compound; symmetry; case; theory; remark; result; experiment
Mg2GeO4; I4/mmm; -; MS0; -; volume per atom 10.2 Å3/atom; Mg2GeO4 (Fd-3m): volume = 10.01 Å³/atom (diffraction)
KPbF3; Pm-3m; -; PBEsol+D3; -; heat of formation -2.61 eV/atom; -
W3V5; P4/mmm; -; SevenNet-l3i5 (machine-learned potential); -; lowest ω_opt(Γ) (< 0 if imaginary) 48.65 cm^-1; -
CdZnSSe; P63mc; -; PBE0; -; calculated E_gap 2.86 eV; Cd0.5Zn0.5S0.5Se0.5 (wurtzite, P63mc): band gap = 2.43 eV (film, 300 K, optical transmission)
dhcp Co; P63/mmc; -; rev-vdW-DF2+SOC; -; net magnetic moment μ 1.57 μB per atom; Co (fcc, Fm-3m): saturation moment per atom = 1.74 μB (saturation magnetization)
Ba4Hf3Te10; I4/mmm; -; MS-PBEl; -; density of electronic states g(E) within roughly 0.4 eV on either side of the Fermi level 0.180 states/eV per atom; -
Sc8AsP3Te4; R-3m; -; HISS; -; volume per atom 21.9 Å3/atom; -
Al3GaP3As; R3m; -; DFT (PBEsol); -; volume per atom 21.0 Å3/atom; -
Rb3SiTe3; C2/m; -; hybrid DFT (HSE06); -; volume per atom 42.0 Å3/atom; -
NiWP; P-62m; -3.6% uniaxial strain along [0001]; hybrid DFT (HSE06); -; calculated E_gap 0.00 eV; -
YPd2Pb2; I4/mmm; -; PET-MAD-S 1.6 (machine-learned potential); "doubtful: it relaxed to a cell whose proportions differ from the given one's by over 8%; without LO-TO splitting"; top zone-centre optical mode 165 cm^-1; -
Ru2FeNb3Ti6; Cmmm; -1.5% uniaxial strain along [100]; MACE-MPA-0 (machine-learned potential); -; volume per atom 15.8 Å3/atom; -
ZnCd3MgS3Se2; P1; P1 order with 45% unlike pairs; hybrid DFT (HSE06); -; calculated E_gap 2.19 eV; -
Mg4Pd3Cu; Pmmm; -; HSE12s; doubtful: it includes the strain energy of another functional's geometry; total energy with respect to the I4/mmm-ordered phase 0.338 meV atom⁻¹; -
TiMnSc2O6; R3; -; DFT-LDA; -; calculated E_gap 1.13 eV; -
PbN3Br; P21/m; on the lattice of PbN3Cl; DFT (PBEsol); -; median of the optical transition energies 4.989 eV; -
C2H6Zn; P21/c; -; DD-RSH-CAM; -; calculated lowest direct bandgap 7.440 eV; -
WSe2; P-6m2; +3% biaxial strain in the (0001) plane; TM; -; calculated E_gap 0.84 eV; unstrained WSe2 (2H): band gap = 1.2 eV (indirect, bulk)
Hf3GeO8; I-42m; -; DFT (PBEsol); -; incompressibility 224 GPa; -
AuFe4Nb5; P4/mmm; -; hybrid DFT (HSE06); doubtful: it includes the strain energy of another functional's geometry; heat of formation 0.19 eV/atom; -
CuKRbP; P21/m; -; DFT (r2SCAN); -; volume per atom 27.6 Å3/atom; -
MoNb7; P4/mmm; +1.5% biaxial strain in the (110) plane; DFT (r2SCAN); doubtful; E(ε) − E(0) 3.981 meV atom⁻¹; -
OsS2Cl12; C2/m; on the lattice of OsS2Br12; vdW-DF-C09; -; net magnetic moment μ 0.13 μB per atom; -
Cr3Ta2C2N3; P3m1; -; LAK; -; density of electronic states g(E) within roughly 0.2 eV on either side of the Fermi level 0.240 states/eV per atom; -